## monoclinic BaSrBi4O12 (C2/m, no. 12)
mBJ results
effective mass of electrons: 0.65 m₀

## AgCu5P (P4/mmm), -1.2% biaxial strain in the (100) plane
r²SCAN results
length of lattice vector c: 6.137 Å
density ρ: 8.270 g cm⁻³
mean NN distance: 2.402 Å
minimum first-shell coordination distance d_min of Ag: 2.624 Å
largest Ag–ligand distance in the first coordination shell: 2.733 Å
ε⊥ (normal to the (100) plane): 1.439 %

## InSb (Pmna), -1.5% uniaxial strain along [001]
GGA-PBEsol results
electronic DOS in a window of about ±0.4 eV centered on the Fermi energy: 0.502 states/eV per atom
uniaxial stress σ (positive in tension): -1.237 GPa

## Ba2La2O5 (P21/c)
GGA-PBEsol results
remark: doubtful
effective mass of electrons: 0.98 m₀

## orthorhombic ordered Mg0.5Zn0.5O (Pna2_1, no. 33)
r²SCAN+rVV10 results
remark: doubtful: it includes the strain energy of another functional's geometry
formation energy from the elements: -2.33 eV per atom

## monoclinic Au2InPd7Sn2 (Cm, no. 8), at p = 20 GPa
GGA-PBEsol results
electronic DOS in a window of about ±0.4 eV centered on the Fermi energy: 0.381 states/eV per atom

## tetragonal Fe7Pd (I4/mmm, no. 139)
optB86b-vdW results
electronic DOS in a window of about ±0.2 eV centered on the Fermi energy: 0.778 states/eV per atom
spin polarisation of the electronic states near the Fermi level: -47.10 %
highest spin magnetic moment among all atomic sites: 2.684 μB

## orthorhombic Ti5Ga (Cmmm, no. 65)
HISS results
theoretical band-gap energy: 0.00 eV

## rhombohedral LaAsO3 (R3m, no. 160)
HSE results
remark: doubtful: two programs disagree under PBEsol
theoretical band-gap energy: 5.27 eV

## SnC14Si (R3m)
PET-MAD-S 1.6 (machine-learned potential) results
mean atomic volume: 7.4 Å^3/atom

## rhombohedral Cr2TaNbC4 (R3m, no. 160), R3m ordering, 20% unlike pairs
PET-OMat-S (machine-learned potential) results
energy measured from that of the R-3m ordering with an unlike-pair fraction of 40%: -0.750 meV per atom

## trigonal In4Al2NAs5 (P3m1, no. 156), (0001) in-plane biaxial strain of -3%
PBE0 results
remark: doubtful: the run may have ended in a false, metastable or unconverged electronic or spin state
theoretical band-gap energy: 0.58 eV

## hexagonal TaTi2 (P6_3/mmc, no. 194)
vdW-DF3-opt1 results
mean atomic volume: 16.5 Å^3/atom

## orthorhombic ScTiO3 (Pmn2_1, no. 31)
HSE results
mean atomic volume: 9.7 Å^3/atom

## C30H36Br2N2O4 (P-1)
TM results
remark: doubtful
effective mass of electrons: 4.17 m₀

## cubic LaAlSe3 (Pm-3m, no. 221)
SevenNet-l3i5 (machine-learned potential) results
formation energy from the elements: -1.16 eV per atom

## H-type La2Si2O7 (P-1, no. 2), -1.6% axial strain in the [010] direction
MACE-MPA-0 (machine-learned potential) results
mean atomic volume: 13.5 Å^3/atom
measured: unstrained La2Si2O7 (P-1): volume = 13.17 Å³/atom (diffraction)

## cubic PuPt (Pm-3m, no. 221)
HSE results
remark: doubtful: it includes the strain energy of another functional's geometry
relative energy E_rel (reference: Cmcm structure): 374.1 meV per atom

## wolframite-type ScTaO4, -2.4% axial strain in the [010] direction
GW (G0W0@HSE06) results
theoretical direct gap Eg,dir: 6.473 eV

## Ru6CoSi7 (P4/mmm)
r²SCAN results
formation energy from the elements: -0.59 eV per atom

## TlSe-type In0.5Ga0.5Te (I4/mcm, no. 140), +3% axial strain in the [100] direction
HSE12 results
theoretical band-gap energy: 0.41 eV

## tetragonal BeNa2F4 (I-42m, no. 121)
r²SCAN results
density ρ: 2.595 g cm⁻³
mean NN distance: 1.751 Å
measured: BeNa2F4 (Pnma): density = 2.47 g/cm³

## cubic Hf3Pt (Pm-3n, no. 223)
GGA-PBEsol results
electronic DOS in a window of about ±0.2 eV centered on the Fermi energy: 1.103 states/eV per atom
Voigt–Reuss–Hill shear modulus: 41.16 GPa
Young's modulus (Voigt–Reuss–Hill average): 113.5 GPa
elastic stiffness constant C11: 264.5 GPa
elastic stiffness constant C12: 102.3 GPa
elastic stiffness constant C44: 25.18 GPa

## Zr2MnS4 (Fd-3m), spins ferromagnetic
HSE results
net magnetic moment μ: 0.61 Bohr magnetons per atom

## orthorhombic K2PdF3Cl (Amm2, no. 38)
r²SCAN results
Voigt–Reuss–Hill shear modulus: 12.07 GPa
Young's modulus (Voigt–Reuss–Hill average): 31.00 GPa
Poisson's ratio (Voigt–Reuss–Hill average): 0.284
vL (polycrystal): 3.459 km s⁻¹
polycrystalline transverse sound velocity: 1.900 km s⁻¹

## monoclinic C4H5N2O3P (P2_1/c, no. 14), at p = 2 GPa
HSE06+D3(BJ) results
remark: doubtful
directional harmonic mean hole mass ⟨1/mh*⟩⁻¹: 2.461 m₀

## cubic Cs2PdF6 (Fm-3m, no. 225)
GGA-PBEsol results
formation energy from the elements: -2.17 eV per atom

## monoclinic K4ThS4 (C2/m, no. 12)
mBEEF results
effective mass of electrons: 0.84 m₀

## orthorhombic PdSn (Pnma, no. 62), ε = +1.5% along [100], all other strain components zero
r²SCAN results
electronic DOS in a window of about ±0.2 eV centered on the Fermi energy: 0.235 states/eV per atom
strain energy: 2.100 meV per atom
uniaxial stress σ (positive in tension): 2.251 GPa

## LaZrSbO6 (P312)
GGA-PBEsol results
remark: doubtful
directional harmonic mean hole mass ⟨1/mh*⟩⁻¹: 2.189 m₀

## tetragonal BaAgPTe4 (I-4, no. 82)
GGA-PBEsol results
remark: doubtful: it relaxed to a cell whose proportions differ from the given one's by over 8%
mean atomic volume: 37.1 Å^3/atom

## monoclinic CoNi3Au2Sn8 (Pm, no. 6)
GGA-PBEsol results
electronic DOS in a window of about ±0.4 eV centered on the Fermi energy: 0.389 states/eV per atom